Simulation summary

When tetragonal TlAgI2 [No. 123] is calculated with MACE-MPA-0 (machine-learned potential), the cell volume per atom is 33.2 Å³ per atom. Measurements on TlAgI2 (I4/mcm) find a volume of 33.30 Å³/atom (diffraction).